DFT results

Task: estimate the LDA result for IrGe [Pnma].
Answer: volume 15.3 Å³ per atom
As measured, it has a volume of 15.37 Å³/atom (diffraction).

Q: What does PBEsol give for Hg6S2SeTe3 [P3m1]?
A: The volume is 30.6 Å³ per atom.